Computed values

Pb3ZrTi2O9 [Pmm2] / PBEsol0 / theoretical widest gap near the Fermi level 4.160 eV / theoretical gap between filled and empty levels 4.160 eV
ordered In₀.₅Ga₀.₅Sb [P3m1], (11-20) surface, 8.9 Å slab / DFT (PBE) (remark: doubtful: it includes the strain energy of another functional's geometry) / surface energy 0.32 J/m2
BCTi₂ [P2₁/m], (100) surface, 13.1 Å slab / DFT-LDA / density of states within about 0.2 eV of the Fermi level 0.296 states/eV per atom
Li3Bi [P63/mmc], neutral Li vacancy (11-fold site), 24-atom cell / r2SCAN+D3(BJ) / theoretical gap between filled and empty levels 0.000 eV
CNNbW [P3m1], (11-20) surface, 7.4 Å slab / BLYP (remark: doubtful: it includes the strain energy of another functional's geometry) / surface energy 2.71 J/m2
GeO₆PbTi₂ [I4mm] / DFT-LDA (remark: doubtful: it relaxed to a cell whose proportions differ from the given one's by over 8%) / hole mass (harmonic mean over directions) 0.596 m_e
ordered Cd₀.₅Zn₀.₅S₀.₅Se₀.₅ [P3m1], substitutional Ga on the Cd site (site 1 of 3), 1/9 substitution / DFT-LDA / substitution energy 0.92 eV
potassium magnesium arsenide (KMgAs) [P4/nmm], (100) surface, 11.4 Å slab / HSE06@PBE / theoretical smallest direct gap 1.491 eV
stannous fluoride [P4₁2₁2] / PBE0@PBE / theoretical smallest direct gap 5.652 eV
C₂SiTi [P3m1], (11-20) surface, 8.0 Å slab / PET-OMat-S (machine-learned potential) / surface energy 1.86 J/m2
IS₄Ti₂Y [P4/mmm] / MACE-MPA-0 (machine-learned potential) (remark: doubtful: it relaxed to a cell whose proportions differ from the given one's by over 8%) / lowest optical phonon at the zone centre (negative if imaginary) 32.22 cm⁻¹
PtSeTe [P3m1], substitutional Sb on the Te site, 1/9 substitution / PBE+D3(BJ) / lattice constant a 3.921 Å / lattice constant c 4.898 Å / mean distance from the doped site to its 3 nearest neighbours 2.664 Å / change in volume per atom -0.139 %
B1 rubidium chloride, neutral Cl vacancy, Rb-rich environment, 32 atoms per supercell / AM05 (remark: doubtful: it includes the strain energy of another functional's geometry) / defect formation energy 0.75 eV
Si2GeSn [R3m], (11-20) surface, 4.1 Å film, hydrogen-capped / DFT (PBE) / theoretical band gap 1.94 eV
dimolybdenum nitride [P6₃/mmc], neutral Mo interstitial, supercell of 24 atoms / DFT (PBE) / density of states within about 0.4 eV of the Fermi level 0.597 states/eV per atom
tantalum vanadium oxide (TaVO₅) [P2₁/m], (010) surface, 7.4 Å slab / DFT-LDA (remark: doubtful: it includes the strain energy of another functional's geometry) / surface energy 0.73 J/m2
Bi₂GeTe₄, substitutional P on the Te site (next to 3 Bi) in a sheet, 1/16 substitution / DFT (PBE) / substitution energy 0.99 eV
scandium indium aluminum nitride (ScInAlN₃) [P3m1], (11-20) surface, 9.4 Å slab / DFT (PBEsol) / mean distance to the nearest neighbour 2.052 Å / distance between the film's outermost nuclei 8.059 Å / shortest distance between two atoms 1.889 Å
rock-salt titanium carbide [Fm-3m], substitutional Hf on the Ti site, 1/16 substitution / DFT (PBEsol) / lattice constant a 4.317 Å / mean distance from the doped site to its 6 nearest neighbours 2.207 Å / change in volume per atom 1.616 %
rock-salt ScN [Fm-3m], (001) surface, 9.0 Å film / DFT (PBE) / surface energy 1.17 J/m2
alpha-MoO3 [Pnma], sheet, 1 layer / DFT-LDA / theoretical smallest direct gap 2.119 eV; vs lab value: MoO3 (orthorhombic alpha-MoO3, Pnma): smallest direct gap = 3.2 eV (nanostructure, diffuse reflectance spectroscopy)
TaMoCo₂ intermetallic [Pmmm], (110) surface, 6.5 Å slab / DFT (PBE) / work function 4.42 eV
Bi₂SbSe₃ [P-3m1], substitutional Pb on the Sb site, 1/4 substitution / PET-MAD-S 1.6 (machine-learned potential) / substitution energy -1.19 eV
antimony selenide [Pnma], 2D slab, 1 ML / PBE+D3 / ionization energy 5.15 eV; vs lab value: Sb2Se3 (orthorhombic, Pbnm setting, Pnma): ionisation energy = 5.13 eV ((100) face, XPS valence band edge and secondary electron cut-off)
CaF2-type cobalt disilicide, neutral Si vacancy, Co-rich environment, 48 atoms per supercell / MACE-MPA-0 (machine-learned potential) / defect formation energy 1.40 eV
potassium chloride, (110) surface slab, around 8 angstroms thick, outermost potassium swapped out for rubidium / DFT (PBEsol) / electron affinity 1.18 eV
Ti2AuCu [P4mm], Zr substituting for Ti (next to 2 Au, 4 Cu and 8 Ti), 6.25% Zr / DFT (PBEsol) / lattice constant a 3.207 Å / lattice constant c 5.955 Å / mean distance from the doped site to its 14 nearest neighbours 2.932 Å / change in volume per atom 1.316 %
PtPdSi [I-4m2], (100) surface, 8.2 Å film / DFT (PBE) / work function 4.98 eV
titanium iridium oxide (TiIrO₄) [Cmmm], (010) surface, 6.5 Å slab / DFT (PBE) / work function 5.99 eV
mercury, (001) surface slab, roughly 8 angstroms thick / WC / theoretical band gap 1.40 eV
PtSe₂Te₂Ti [Cm] / r2SCAN meta-GGA / density of states within about 0.2 eV of the Fermi level 0.187 states/eV per atom
Co₂PdNi₂ intermetallic [I4mm], (110) surface, 7.1 Å slab / vdW-DF-cx / density of states within about 0.2 eV of the Fermi level 1.234 states/eV per atom / spin polarisation near the Fermi level -74.05 % / largest spin moment on one atom 1.897 μB